Calculated properties

Li2PbSnBi6 (R3m) was studied in r2SCAN+rVV10, where its bulk modulus equals 33 GPa.
Within r2SCAN+U, iron sesquioxide (Cmc21) is found to have a bulk modulus of 58 GPa. When Fe2O3 (R-3c) is measured, the bulk modulus is 231 GPa (powder, X-ray diffraction under hydrostatic compression below 30 kbar).